Computed values

We ran DFT-PBE on layered hexagonal aluminum nitride (-1.5% (10-10) biaxial strain) and found that its volume is 10 Å³/atom. As measured, unstrained AlN (P63mc) has a volume of 10.43 Å³/atom (diffraction).